DFT results

Ag4C4N4Te3S (Pm), +4.5% biaxial strain in the (001) plane by HSE06 → calculated minimum direct band gap 2.662 eV, median ħω of optical transitions 6.394 eV
MgBe4SSe4 (R3m, #160) by r²SCAN → atomic volume 18.3 Å³ per atom
LaAuSeSO8 (P3m1, #156) by PBEsol → atomic volume 15.8 Å³ per atom
W5Mo7 (P2/m, #10) by r²SCAN (remark: doubtful: two programs disagree under PBEsol) → n at 589 nm 3.828, imaginary part of the refractive index at 589 nm 3.744, imaginary part of the refractive index at 193 nm 3.398
Sc2Ag2Cu2MgIn (P-4m2) by HSE06 (remark: without LO-TO splitting) → highest Γ-point phonon frequency 257 cm-1
UCu2P2 (P-3m1, #164), biaxially strained by +2.25% in the (10-10) plane, cell otherwise fixed by PBEsol (remark: doubtful) → magnetic moment per atom 0.40 μB/atom
Ca5Pb4Al (P4/mmm, #123) by PET-MAD-S 1.6 (machine-learned potential) → atomic volume 29.3 Å³ per atom
KMnF2Cl2 (P4/mmm, #123) by MACE-MPA-0 (machine-learned potential) (remark: without LO-TO splitting) → highest Γ-point phonon frequency 419 cm-1
MoPt3 (Pm-3m), -1.5% biaxial strain in the (001) plane by SevenNet-0 (machine-learned potential) → strain energy 3.633 meV per atom, average in-plane stress (tensile positive) -2.544 GPa
Cd2SbCl (R3m, #160), keeping the Cd2AsCl lattice by TPSS → calculated Eg 0.00 eV
RbCuMnTe2 (I-4m2, #119) by HSE12 → calculated Eg 2.05 eV
BeCu2PbSe4 (Ama2), +4.5% shear strain between [010] and [001] by r²SCAN → average DOS within approximately ±0.4 eV of the Fermi level 0.412 states/eV per atom, strain energy 3.818 meV per atom, shear stress 1.108 GPa
triuranium octoxide (U3O8) (P-31m, #162) by rVV10+U (remark: doubtful) → average DOS within approximately ±0.4 eV of the Fermi level 0.279 states/eV per atom, spin polarisation in the vicinity of the Fermi level 90.86 %
C2Si3 (Imma, #74) by TM → calculated Eg 0.00 eV
copper metavanadate (CuV2O6) (P-1, #2), (001) plane strained biaxially by -0.8% by PBEsol+U → magnetic moment per atom 0.11 μB/atom
Pt7Pd (Fm-3m), at 6 GPa by WC → average DOS within approximately ±0.2 eV of the Fermi level 1.816 states/eV per atom
Ba2SnI6 (R-3m, #166), keeping the Sr2SnI6 lattice by rev-vdW-DF2 (remark: doubtful) → mh* (harmonic average over directions) 1.843 mₑ
Li6PO5Br (F-43m), +1.5% biaxial strain in the (001) plane, other dimensions held by HSE06 → calculated Eg 6.91 eV
C2Cl16Si6 (P-1, #2), pressurized to 1.5 GPa by LDA (remark: doubtful) → electron effective mass 1.19 mₑ
Fr2KGaCl6 (Fm-3m, #225) by TPSSh → calculated minimum direct band gap 4.489 eV, median ħω of optical transitions 11.05 eV
CH3SiNO (Pnma, #62), (001) plane strained biaxially by -2% by HSE06+D3 → lattice constant a 7.779 Å, unit cell dimension b 6.449 Å, lattice constant c 7.189 Å, crystal density 1.347 g/cc, avg. NN distance rNN 1.348 Å, d_min(N–first shell) 1.191 Å [lab value: CH3SiNO (Pnma): a = 7.96, b = 6.52, c = 7.1 Å (single crystal, 138 K, single-crystal X-ray diffraction, on the paper's own axes)]
Ni3O4 (Cmmm, #65), biaxially strained by +3% in the (001) plane, cell otherwise fixed by PET-OMAD-S (machine-learned potential) → strain energy 17.61 meV per atom, average in-plane stress (tensile positive) 9.421 GPa
Ba2Mg3Sb2O2 (I4/mmm, #139) by PET-OMat-S (machine-learned potential) → lowest zone-center optical phonon frequency (negative if imaginary) 66.01 cm-1
ordered Hf0.5Ti0.5O2 (P-42_1m, #113), (001) plane strained biaxially by -0.5% by LDA → mh* (harmonic average over directions) 2.209 mₑ
C2N2S2Se (Pnma, #62), biaxially strained by +3.6% in the (001) plane, cell otherwise fixed by HISS → calculated Eg 3.80 eV
MnAgTl2Te4 (I-42m, #121) by r²SCAN → B0 33 GPa
Pb2Cd6Se4Te3S (Fmm2) by HSE06 → lattice constant a 8.979 Å, unit cell dimension b 9.062 Å, lattice constant c 26.20 Å, crystal density 5.671 g/cc, avg. NN distance rNN 2.717 Å
Fe2S3 (P-31c) by HSE06 → calculated Eg 0.00 eV
SnCdTeSe (P4/mmm, #123) by PBEsol → atomic volume 26.7 Å³ per atom
beta-lead(II) oxide by DD-RSH-CAM → calculated minimum direct band gap 3.564 eV [lab value: PbO (P4/nmm): smallest direct gap = 2.84 eV (300 K, optical absorption)]
Fe2As2N3Br3 (P1, #1) by HSE06 (remark: doubtful: it includes the strain energy of another functional's geometry) → formation energy from the elements 0.04 eV/atom
kyanite (Al2SiO5) (P-1) by rMGGAC → calculated Eg 7.03 eV [lab value: band gap = 9.4 eV (kyanite, 300 K, normal-incidence specular reflectance)]